First-principles data

## orthorhombic ordered PbSe₀.₅Te₀.₅ in Pmc2₁
DFT-PBEsol results
cell parameter a: 4.433 angstrom
cell length b: 4.437 angstrom
cell parameter along the c axis: 12.69 angstrom
density ρ: 8.263 g/cm³
avg. NN distance rNN: 3.024 angstrom
minimum nearest-neighbour distance: 2.947 angstrom

## orthorhombic CoNiB in Ima2
DFT-PBEsol results
cell parameter a: 4.159 angstrom
cell length b: 4.917 angstrom
cell parameter along the c axis: 4.922 angstrom
density ρ: 8.477 g/cm³
avg. NN distance rNN: 2.092 angstrom
minimum nearest-neighbour distance: 2.079 angstrom

## Zr3TiO8 in I-42m, Hf substituting for Zr (4-fold site), 1 in 12
DFT-PBE results
cell parameter a: 5.068 angstrom
cell parameter along the c axis: 10.56 angstrom
mean dopant–neighbour distance over the 4 closest atoms: 2.054 angstrom
lattice volume change on a per-atom basis: -0.094 %

## cubic osmium(VI) oxide in Pm3̄m, H substitutional on O, 1 in 24
DFT-PBE results
cell parameter a: 3.755 angstrom
mean dopant–neighbour distance over the 2 closest atoms: 1.906 angstrom
lattice volume change on a per-atom basis: -0.214 %

## stannite-type copper zinc tin sulfide, Al substitutional on Sn, 1 in 4
DFT-PBEsol results
cell parameter a: 5.337 angstrom
cell parameter along the c axis: 10.76 angstrom
mean dopant–neighbour distance over the 4 closest atoms: 2.283 angstrom
lattice volume change on a per-atom basis: -1.786 %

## rhombohedral PdNi in R3̄m, Zn substitutional on Ni, 1 in 16
DFT-PBEsol results
cell parameter a: 2.659 angstrom
cell parameter along the c axis: 12.52 angstrom
mean dopant–neighbour distance over the 12 closest atoms: 2.655 angstrom
lattice volume change on a per-atom basis: 0.553 %

## alpha-Si3N4 in P31c, S substituting for N (site 4 of 4), 1 in 16
DFT-PBE results
cell parameter a: 7.890 angstrom
cell parameter along the c axis: 5.704 angstrom
mean dopant–neighbour distance over the 3 closest atoms: 2.181 angstrom
lattice volume change on a per-atom basis: 2.889 %

## ferroelectric lithium metatantalate in R3c, Hg substitutional on Li, 1 in 8
DFT-PBEsol results
cell parameter a: 5.259 angstrom
cell parameter along the c axis: 13.79 angstrom
mean dopant–neighbour distance over the 6 closest atoms: 2.552 angstrom
lattice volume change on a per-atom basis: 4.603 %

## wurtzite cadmium(II) selenide in P6₃mc
DFT-PBEsol results
cell parameter a: 4.308 angstrom
cell parameter along the c axis: 7.030 angstrom
density ρ: 5.626 g/cm³
avg. NN distance rNN: 2.636 angstrom
avg. distance from Se to its 4 NNs: 2.637 angstrom
expt.: a = 6.05 Å, density 5.74 g/cm³ (300 K)

## trigonal Ti₃CN₂ in P3̄m1
DFT-PBEsol results
cell parameter a: 2.995 angstrom
cell parameter along the c axis: 7.332 angstrom
density ρ: 5.354 g/cm³
avg. NN distance rNN: 2.109 angstrom
minimum nearest-neighbour distance: 2.103 angstrom

## orthorhombic ordered Ga₀.₈Al₀.₂P₀.₈As₀.₂ in Imm2
DFT-PBEsol results
cell parameter a: 3.881 angstrom
cell length b: 3.882 angstrom
cell parameter along the c axis: 27.40 angstrom
density ρ: 4.060 g/cm³
avg. NN distance rNN: 2.369 angstrom
minimum nearest-neighbour distance: 2.362 angstrom

## In2GaAs2Sb in P3m1, Hg substituting for Ga, 1 in 4
DFT-PBEsol results
cell parameter a: 4.295 angstrom
cell parameter along the c axis: 10.75 angstrom
mean dopant–neighbour distance over the 4 closest atoms: 2.647 angstrom
lattice volume change on a per-atom basis: 0.861 %

## orthorhombic ordered TlCl₀.₅I₀.₅ in Amm2
rev-vdW-DF2 results
cell parameter a: 5.032 angstrom
cell length b: 4.519 angstrom
cell parameter along the c axis: 12.51 angstrom
density ρ: 6.670 g/cm³
avg. NN distance rNN: 3.141 angstrom
avg. interlayer spacing: 6.253 angstrom

## Ni2GeSi in Pmc21
DFT-PBEsol results
cell parameter a: 3.387 angstrom
cell length b: 5.640 angstrom
cell parameter along the c axis: 5.223 angstrom
density ρ: 7.258 g/cm³
avg. NN distance rNN: 2.292 angstrom
minimum nearest-neighbour distance: 2.268 angstrom

## SnSb2Se2Te2 in R3m, In substituting for Sn, 1 in 4
r2SCAN+rVV10 results
cell parameter a: 4.172 angstrom
cell parameter along the c axis: 41.11 angstrom
mean dopant–neighbour distance over the 3 closest atoms: 2.750 angstrom
lattice volume change on a per-atom basis: -1.385 %

## HfTaSe₄, 2D sheet
DFT-PBE results
cell parameter a: 3.620 angstrom
cell length b: 6.287 angstrom
thickness between the outermost atoms: 3.257 angstrom

## AuMg in R-3m
DFT-PBEsol results
cell parameter a: 4.607 angstrom
cell parameter along the c axis: 5.640 angstrom
density ρ: 10.63 g/cm³
avg. NN distance rNN: 2.820 angstrom
avg. distance from Mg to its 8 NNs: 2.821 angstrom

## hexagonal LaPd₂In in P6₃/mmc
DFT-PBEsol results
cell parameter a: 4.625 angstrom
cell parameter along the c axis: 9.214 angstrom
expt.: a = 4.649, c = 9.362 Å (powder X-ray diffraction)

## trigonal ordered W₀.₂₅Mo₀.₇₅N in P3̄m1, Bi substitutional on W, 1 in 4
DFT-PBE results
cell parameter a: 2.886 angstrom
cell parameter along the c axis: 11.66 angstrom
mean dopant–neighbour distance over the 6 closest atoms: 2.442 angstrom
lattice volume change on a per-atom basis: 3.572 %

## trigonal ordered Ga₀.₅Al₀.₅As in P3m1, Ti substitutional on Ga (site 3 of 3), 1 in 9
DFT-PBEsol results
cell parameter a: 4.017 angstrom
cell parameter along the c axis: 19.83 angstrom
mean dopant–neighbour distance over the 4 closest atoms: 2.483 angstrom
lattice volume change on a per-atom basis: 0.485 %

## rhombohedral BiRuO₃ in R3c
DFT-PBE results
cell parameter a: 5.797 angstrom
cell parameter along the c axis: 12.73 angstrom

## rhombohedral antimony(III) selenide
PBE+D3(BJ) results
cell parameter a: 4.024 angstrom
cell parameter along the c axis: 28.06 angstrom
expt.: Sb2Se3 (R-3m): a = 4.02 Å (film, 15 nm, RHEED)

## InAlSb2 in P-4m2
DFT-PBEsol results
cell parameter a: 4.481 angstrom
cell parameter along the c axis: 6.338 angstrom
density ρ: 5.027 g/cm³
avg. NN distance rNN: 2.716 angstrom
avg. distance from In to its 4 NNs: 2.804 angstrom

## trigonal ordered Sn₀.₃₇₅Si₀.₁₂₅Ge₀.₅ in P3m1
DFT-PBEsol results
cell parameter a: 4.219 angstrom
cell parameter along the c axis: 13.85 angstrom

## trigonal ZrCo₆Ge₆ in P3̄1m, Si substitutional on Ge (site 3 of 3), 1 in 18
DFT-PBE results
cell parameter a: 5.059 angstrom
cell parameter along the c axis: 7.753 angstrom
mean dopant–neighbour distance over the 6 closest atoms: 2.375 angstrom
lattice volume change on a per-atom basis: -0.491 %

## monoclinic Si₅C₃Ge₂ in Cm
DFT (r2SCAN) results
cell parameter a: 11.48 angstrom
cell length b: 3.336 angstrom
cell parameter along the c axis: 8.364 angstrom

## trigonal CoAgCu₂Al₆ in P3m1
DFT-PBEsol results
cell parameter a: 4.138 angstrom
cell parameter along the c axis: 10.02 angstrom

## cubic Ba₂PbHfO₆ in Fm3̄m
DFT-PBEsol results
cell parameter a: 8.413 angstrom
density ρ: 8.437 g/cm³
avg. NN distance rNN: 2.247 angstrom
avg. distance from Ba to its 12 NNs: 2.975 angstrom

## rhombohedral YSc₅In₂N₈ in R3m
DFT (r2SCAN) results
cell parameter a: 3.258 angstrom
cell parameter along the c axis: 63.12 angstrom

## triclinic MgCdZnO₃ in P1, Cl substitutional on O (next to 1 Cd and 3 Mg), 1 in 12
DFT-PBEsol results
cell parameter a: 3.416 angstrom
cell length b: 5.488 angstrom
cell parameter along the c axis: 9.145 angstrom
mean dopant–neighbour distance over the 4 closest atoms: 2.500 angstrom
lattice volume change on a per-atom basis: 5.993 %

## trigonal Ti₂Sn₃S₅Se₅ in P3m1
PBE+D3(BJ) results
cell parameter a: 3.644 angstrom
cell parameter along the c axis: 29.21 angstrom

## monoclinic Pb₄SnSe₃Te₂ in Cm
DFT-PBE results
cell parameter a: 7.740 angstrom
cell length b: 4.475 angstrom
cell parameter along the c axis: 18.47 angstrom